CoNi3Si4 in R3, no. 146 | PET-OMat-S (machine-learned potential) | energy of formation -0.5 eV per atom
Ta2O5 in Cmmm, no. 65 | DFT-LDA | energy of formation -3.2 eV per atom [expt.: Ta2O5 (phase not stated): formation enthalpy = -486 kcal/mol (298 K)]
K2NiF4-type Ba2RuO4 in I4/mmm, no. 139 | GGA-PBEsol (remark: doubtful) | energy of formation -2.2 eV per atom
CrTiTaN3 in P3m1, no. 156 | GGA-PBEsol (remark: doubtful) | energy of formation -1.1 eV per atom
TiMoNi2Si4 in P2/m, no. 10 | r2SCAN meta-GGA (remark: doubtful: it includes the strain energy of another functional's geometry) | energy of formation -0.4 eV per atom
CsCl-type InBi | r2SCAN meta-GGA | energy of formation 0.1 eV per atom
YMg2 in P6/mmm | revTPSS (remark: doubtful: it includes the strain energy of another functional's geometry) | energy of formation -0.1 eV per atom [expt.: YMg2 (P63/mmc): formation enthalpy = -42.61 kJ/mol, or -0.1472 eV/atom (calorimetry)]
WReSe2Te2 in P3m1, no. 156 | DFT-LDA (remark: doubtful: it includes the strain energy of another functional's geometry) | energy of formation -0.1 eV per atom
Sn7SSe3Te3 in Cm, no. 8 | GGA-PBEsol | energy of formation -0.4 eV per atom
Sn3S2Se4 in P-3m1, P-3m1 order with 17% unlike pairs | SevenNet-0 (machine-learned potential) (remark: doubtful: it includes the strain energy of another functional's geometry) | energy of formation -0.3 eV per atom
Ta2Nb2MoWN6 in P-6, no. 174 | DFT-LDA (remark: doubtful: it includes the strain energy of another functional's geometry) | energy of formation -1.1 eV per atom
Cu3TaSe2S2 in Cmm2, no. 35 | GGA-PBE | energy of formation -0.6 eV per atom
Co3PtSi8 in C2/m | r2SCAN meta-GGA | energy of formation -0.4 eV per atom
Hf2GeSiO8 in I-4m2, no. 119 | revPBE (remark: doubtful: it includes the strain energy of another functional's geometry) | energy of formation -2.7 eV per atom
Sr2HfTiO6 in I4/m, no. 87 | r2SCAN meta-GGA (remark: doubtful: it includes the strain energy of another functional's geometry) | energy of formation -3.6 eV per atom
HfTa2Nb2N5 in I4mm | GGA-PBE (remark: doubtful: it includes the strain energy of another functional's geometry) | energy of formation -1.2 eV per atom
TiNbGeSi3 in C2, no. 5 | r2SCAN meta-GGA (remark: doubtful: it includes the strain energy of another functional's geometry) | energy of formation -0.5 eV per atom
L10 PdFe | PET-OMat-S (machine-learned potential) | energy of formation -0.1 eV per atom
Pb2HfTiO6 in P4/mmm, no. 123 | r2SCAN meta-GGA | energy of formation -2.7 eV per atom
ZrNbN2 in Imma, no. 74 | r2SCAN meta-GGA | energy of formation -1.6 eV per atom
NiBr2 in P42/mnm, no. 136 | PET-OMat-S (machine-learned potential) (remark: doubtful: it includes the strain energy of another functional's geometry) | energy of formation -0.4 eV per atom [expt.: NiBr2 (R-3m): formation enthalpy = -212.1 kJ/mol (298.15 K)]
Ni2AgCuPd2 in Amm2, no. 38 | MACE-MPA-0 (machine-learned potential) | energy of formation 0.3 eV per atom
KLaTa2O6 in P4/mmm, no. 123 | DFT-LDA (remark: doubtful: it includes the strain energy of another functional's geometry) | energy of formation -3.2 eV per atom
RuNi3N in C2/m, no. 12 | GGA-PBEsol (remark: doubtful: it includes the strain energy of another functional's geometry) | energy of formation 0.1 eV per atom